{"formula": "trigonal Zr3S3Se2Te", "sg": "P3m1, #156", "xc": "LDA", "remark": "without LO-TO splitting", "highest Γ-point phonon frequency [cm-1]": 335}
{"formula": "monoclinic MgGeP2O8", "sg": "C2/m, #12", "case": "under uniaxial strain of -1% in the [001] direction", "xc": "r²SCAN", "remark": "without LO-TO splitting", "highest Γ-point phonon frequency [cm-1]": 1253}
{"formula": "hexagonal strontium copper silicide SrCu3Si2", "sg": "P6/mmm, #191", "xc": "PBEsol", "remark": "without LO-TO splitting", "highest Γ-point phonon frequency [cm-1]": 323}
{"formula": "cubic zirconium trialuminide", "sg": "Pm-3m, #221", "case": "at 12 GPa", "xc": "HSE06", "remark": "without LO-TO splitting", "highest Γ-point phonon frequency [cm-1]": 382}
{"formula": "monoclinic barium yttrium oxide Ba2Y2O5", "sg": "C2/m, #12", "case": "under uniaxial strain of -4.5% in the [100] direction", "xc": "r²SCAN", "remark": "without LO-TO splitting", "highest Γ-point phonon frequency [cm-1]": 526}
{"formula": "PCl3", "sg": "P63", "xc": "PBEsol+D3(BJ)", "remark": "without LO-TO splitting", "highest Γ-point phonon frequency [cm-1]": 488}
{"formula": "tetragonal ruthenium(VIII) oxide", "sg": "I-42m, #121", "case": "at 6 GPa", "xc": "rVV10", "remark": "without LO-TO splitting", "highest Γ-point phonon frequency [cm-1]": 924}
{"formula": "VMo3Cu4Al4", "sg": "I4mm", "case": "at 4 GPa", "xc": "MACE-MPA-0 (machine-learned potential)", "remark": "without LO-TO splitting", "highest Γ-point phonon frequency [cm-1]": 311}
{"formula": "chalcostibite copper antimony disulfide", "case": "at 4 GPa", "xc": "r²SCAN", "remark": "without LO-TO splitting", "highest Γ-point phonon frequency [cm-1]": 367, "experimental value": "CuSbS2 (orthorhombic chalcostibite, Pnma): highest zone-centre phonon = 332 cm⁻¹ (film, Raman spectroscopy)"}
{"formula": "tetragonal intermetallic Sr2AgMg", "sg": "P4/mmm, #123", "xc": "PBEsol", "remark": "without LO-TO splitting", "highest Γ-point phonon frequency [cm-1]": 162}
{"formula": "NaAgO2", "sg": "C2/c", "xc": "r²SCAN+D3(BJ)", "remark": "without LO-TO splitting", "highest Γ-point phonon frequency [cm-1]": 590}
{"formula": "Be2CuInTe4", "sg": "I-42m", "xc": "r²SCAN", "remark": "without LO-TO splitting", "highest Γ-point phonon frequency [cm-1]": 449}
{"formula": "TiNb2RuN2", "sg": "Imm2", "xc": "SevenNet-0 (machine-learned potential)", "remark": "without LO-TO splitting", "highest Γ-point phonon frequency [cm-1]": 522}
{"formula": "rhombohedral PbB2GeO6", "sg": "R-3, #148", "xc": "B3LYP", "remark": "without LO-TO splitting", "highest Γ-point phonon frequency [cm-1]": 1225}
{"formula": "trigonal Ge2Bi2O5", "sg": "P-3m1, #164", "xc": "r²SCAN+rVV10", "remark": "without LO-TO splitting", "highest Γ-point phonon frequency [cm-1]": 395}
{"formula": "orthorhombic TaTiCN", "sg": "Imm2, #44", "xc": "PBEsol", "remark": "without LO-TO splitting", "highest Γ-point phonon frequency [cm-1]": 629}
{"formula": "Cd2Hg2ZnS5", "sg": "R3m", "case": "-0.75% biaxial strain in the (0001) plane", "xc": "r²SCAN", "remark": "without LO-TO splitting", "highest Γ-point phonon frequency [cm-1]": 326}
{"formula": "half-Heusler TaCoSn", "xc": "r²SCAN", "remark": "without LO-TO splitting", "highest Γ-point phonon frequency [cm-1]": 261}
{"formula": "AgIn2PSe2", "sg": "I-4m2", "case": "+1% biaxial strain in the (001) plane, other dimensions held", "xc": "HSE06", "remark": "without LO-TO splitting", "highest Γ-point phonon frequency [cm-1]": 311}
{"formula": "rhombohedral lead tin oxide Pb3SnO6", "sg": "R-3, #148", "case": "at 3 GPa", "xc": "HSE06", "remark": "without LO-TO splitting", "highest Γ-point phonon frequency [cm-1]": 720}
{"formula": "tetragonal intermetallic In2HfZn3", "sg": "P4/mmm, #123", "xc": "PET-OMAD-S (machine-learned potential)", "remark": "without LO-TO splitting", "highest Γ-point phonon frequency [cm-1]": 146}
{"formula": "Co7Ge", "sg": "Fm-3m", "xc": "r²SCAN", "remark": "without LO-TO splitting", "highest Γ-point phonon frequency [cm-1]": 299}
{"formula": "tetragonal intermetallic Pt2Al3", "sg": "I4/mmm, #139", "case": "lattice fixed to that of Co2Al3", "xc": "r²SCAN", "remark": "without LO-TO splitting", "highest Γ-point phonon frequency [cm-1]": 455}
{"formula": "monoclinic ordered CuInS1.5Te0.5", "sg": "C2, #5", "xc": "PET-MAD-S 1.6+D3(BJ) (machine-learned potential)", "remark": "without LO-TO splitting", "highest Γ-point phonon frequency [cm-1]": 311}